Calculations on a neutral Ru vacancy (site 2 of 3) in Ru5CoAl6 (P4/mmm) (24-atom cell, from the pure elements) with r²SCAN+SOC yield an energy of formation of 1.64 eV.

With HSE, we obtain for Zn6S2TeSe3 (P1) an energy of mixing ΔE_mix (reference states: Zn3SSe2 and Zn3STe2, both in space group Cc) of 8.385 meV/atom.

With GGA-PBEsol, we obtain for a neutral S vacancy (site 2 of 2) in Sc8CS4 (R-3m) (26-atom cell) a D(E) averaged from about 0.4 eV below to about 0.4 eV above EF of 0.673 states/eV per atom.

Calculations on a neutral vacant Au site (Va_Au) (site 2 of 3) in Zr4Au3In (#123) (32 atoms/cell) with r²SCAN+SOC yield a D(E) averaged from about 0.4 eV below to about 0.4 eV above EF of 0.928 states/eV per atom.

With HISS+SOC, we obtain for the (001) surface of Ta2RuPt (C2/m) (14.5 Å film) a vacuum work function of 4.40 eV.

Calculations on Sr3Sc2Cu2O5Se2 (#139) with optB88-vdW yield a computed max. energy gap near EF of 1.412 eV and a computed electronic gap between occupied and empty levels of 1.412 eV. Experimentally, it has a band gap of 2.9 eV.

With HSEsol, we obtain for a neutral Al vacancy (site 2 of 3) in CaCu6Al6 (C2/m) (26-atom cell) a D(E) averaged from about 0.4 eV below to about 0.4 eV above EF of 0.282 states/eV per atom.

Calculations on Hf2TiVO8 (#47) with GGA-PBEsol yield a lattice constant a of 3.086 Å, a length of lattice vector b of 6.584 Å and a lattice constant c of 6.639 Å.